Computed values

| formula | symmetry | system | theory | remark | result | observed |
|---|---|---|---|---|---|---|
| BaSrFe4O8 | P-31m | - | DFT (r2SCAN) | not the ground state | max. atomic spin moment ms 4.050 μ_B | - |
| BaIrO6Rh | P-31m, no. 162 | - | hybrid DFT (HSE06) | - | max. atomic spin moment ms 0.043 μ_B | - |
| Br4Cl2Cs2Rh | I4/mmm, no. 139 | - | hybrid DFT (HSE06) | - | max. atomic spin moment ms 0.731 μ_B | - |
| Fe2InO6Ta | R3, no. 146 | - | DFT (r2SCAN) | doubtful: differences from other cells or methods may come from unequal k-meshes, smearings or other settings | max. atomic spin moment ms 3.525 μ_B | - |
| IOV | P2/c, no. 13 | - | vdW-DF-C09 | - | max. atomic spin moment ms 1.627 μ_B | - |
| ClCoIO2Sr2 | I4mm, no. 107 | - | hybrid DFT (HSE06) | - | max. atomic spin moment ms 2.691 μ_B | - |
| wolframite-type manganese molybdate | - | (001) plane strained biaxially by -2.25% | r2SCAN+SOC | - | max. atomic spin moment ms 4.334 μ_B; largest single-atom μ_orb (magnitude) 0.008 μ_B | - |
| O8RhSSe | Cm, no. 8 | at 8 GPa | HSE06+D3(BJ) | - | max. atomic spin moment ms 0.553 μ_B | - |
| Mn3FePb2F12 | C2 | - | LDA+U | - | max. atomic spin moment ms 4.645 μ_B | - |
| Mg4NiO5 | C2/m, no. 12 | 120° spin spiral | hybrid DFT (HSE06) | - | max. atomic spin moment ms 1.700 μ_B; relative energy E_rel (ferromagnetic start = 0) 4.348 meV per Ni atom | - |
| Cr5CsSe8 | C2/m, no. 12 | - | hybrid DFT (HSE06) | - | max. atomic spin moment ms 3.217 μ_B | - |
| Sr3Ru2O7 | I4/mmm | -2% biaxial strain in the (110) plane | HISS | - | max. atomic spin moment ms 1.292 μ_B | - |
| MgO3V | Cmcm, no. 63 | - | OFR2 | - | max. atomic spin moment ms 0.990 μ_B; median photon energy hν for optical transitions 6.874 eV | - |
| C4H8CuN2O4 | P2_1/c, no. 14 | at 6 GPa | rVV10 | - | max. atomic spin moment ms 0.607 μ_B | - |
| ilmenite-type MnGeO3 | R-3 | -1.5% biaxial strain in the (0001) plane, other dimensions held | DFT-PBEsol | - | max. atomic spin moment ms 4.255 μ_B; E_strain 7.095 meV atom⁻¹; ⟨σ∥⟩ (tension positive) -7.302 GPa | MnGeO3 (R-3): ordered moment = 4.6 μB (for Mn, at 4.2 K, by neutron diffraction, on a powder) |
| AgFe2SbTe4 | Aem2 | -1.2% biaxial strain in the (001) plane | hybrid DFT (HSE06) | - | max. atomic spin moment ms 3.335 μ_B | - |